At the PET-OMAD-S (machine-learned potential) level, Cd$_{3}$S$_{2}$Se [P3m1, No. 156] shows a lowest zone-centre optic mode frequency (negative when imaginary) of 30.89 cm^-1.
At the DFT-r2SCAN level, HgCdTe$_{2}$ [P3m1, No. 156] (under uniaxial strain of -2% in the [11$\bar{2}$0] direction) shows a lattice parameter along the a axis of 4.650 Å, a unit-cell edge length c of 7.635 Å, a volumetric mass density of 6.700 g cm⁻³, an average distance from each atom to its closest neighbor of 2.833 Å, a shortest Hg nearest-neighbour distance of 2.837 Å and a distance from Hg to its farthest first-shell neighbor of 2.848 Å.
At the DFT (LDA) level, a sheet of SnS2 shows a calculated electronic band gap of 1.40 eV.
According to PBE+D3(BJ), PtHfSe$_{4}$ [P2/m, No. 10] (+2% (100) biaxial strain, out-of-plane dimension fixed) has a strain energy per atom of 7.170 meV atom⁻¹ and a ⟨σ$_{∥}$⟩ (tension positive) of 2.526 GPa.
At the DFT (LDA) level, Fe2CoNi [R-3m] shows a DOS near E$_{F}$ (about ±0.2 eV) of 1.405 states/eV per atom, a mean Fermi velocity ⟨v$_{F}$⟩ of 2.296 10⁵ m/s, a DOS spin polarization near E$_{F}$ of -30.01 % and a maximum site-projected spin moment of 2.234 μB.
Experimentally, CaCl2 (Pnnm) has a density of 2.15 g/cm³ (given as specific gravity). At the DFT-PBEsol level, CaCl$_{2}$ [Fm$\bar{3}$m, No. 225] shows a volumetric mass density of 2.529 g cm⁻³, an average distance from each atom to its closest neighbor of 2.871 Å, a lattice parameter along the a axis of 6.631 Å and a ⟨d⟩ from the Cl site to its 4 NNs of 2.871 Å.
As measured, unstrained AlFe (Pm-3m) has an ordered moment of 0 μB (for Fe). According to revPBE, AlFe [Pm$\bar{3}$m, No. 221] (biaxial ε$_{∥}$ = +0.8%, (001) plane) has a DOS near E$_{F}$ (about ±0.2 eV) of 1.157 states/eV per atom, a mean Fermi velocity ⟨v$_{F}$⟩ of 2.919 10⁵ m/s, a DOS spin polarization near E$_{F}$ of -77.92 %, a maximum site-projected spin moment of 0.764 μB, a strain energy per atom of 1.143 meV atom⁻¹ and a ⟨σ$_{∥}$⟩ (tension positive) of 1.772 GPa.
According to MACE-MPA-0 (machine-learned potential), Au$_{3}$Pd$_{3}$Sb$_{2}$ [R$\bar{3}$m, No. 166] has a volume of 18.7 Å³ per atom.
At the RPBE level, YInN2 [P4/mmm] shows an elastic tensor component C$_{44}$ of 102.5 GPa.
As measured, Fe2MnO4 (Fd-3m) has an ordered moment of 4.6 μB (spinel, for Mn, 4.2 K, tetrahedral A-site average, about 81% Mn, rest Fe, neutron diffraction). According to PBE+U, jacobsite (Fe$_{2}$MnO$_{4}$) has a maximum site-projected spin moment of 4.480 μB.
At the SevenNet-0 (machine-learned potential) level, AlLuO$_{3}$ [I4/mcm, No. 140] shows a lowest zone-centre optic mode frequency (negative when imaginary) of -196.8 cm^-1.
According to DFT-r2SCAN, Cd$_{2}$AgCCl [P4/mmm, No. 123] (shear strain of +2.25% between the [100] and [001] directions) has an average distance from each atom to its closest neighbor of 2.428 Å, a shortest Ag nearest-neighbour distance of 2.218 Å and a distance from Ag to its farthest first-shell neighbor of 2.218 Å.
At the HSE06@PBE level, Zr$_{2}$SrBaO$_{6}$ [Amm2, No. 38] shows a calculated electronic band gap of 5.15 eV.
At the DFT-PBE level, Zr3Te2S [R32] (-0.8% biaxial strain in the (0001) plane) shows a lattice parameter along the a axis of 6.337 Å, a unit-cell edge length c of 11.32 Å, a volumetric mass density of 7.099 g cm⁻³, an average distance from each atom to its closest neighbor of 2.806 Å, a shortest Zr nearest-neighbour distance of 2.785 Å and a distance from Zr to its farthest first-shell neighbor of 2.874 Å.
In the lab, unstrained NbYO4 (C2/c) shows an optical gap of 4.1 eV (absorbance spectrum). At the DFT (LDA) level, NbYO$_{4}$ [P2/c, No. 13] (biaxial ε$_{∥}$ = -1%, (010) plane) shows a calculated minimum direct band gap of 3.701 eV.
According to DFT-PBEsol, LiMoTa$_{2}$ [Fm$\bar{3}$m, No. 225] (at the lattice parameters of Ta$_{2}$MoZn) has an electronic density of states at the Fermi level N(E$_{F}$) of 0.831 states/eV per atom.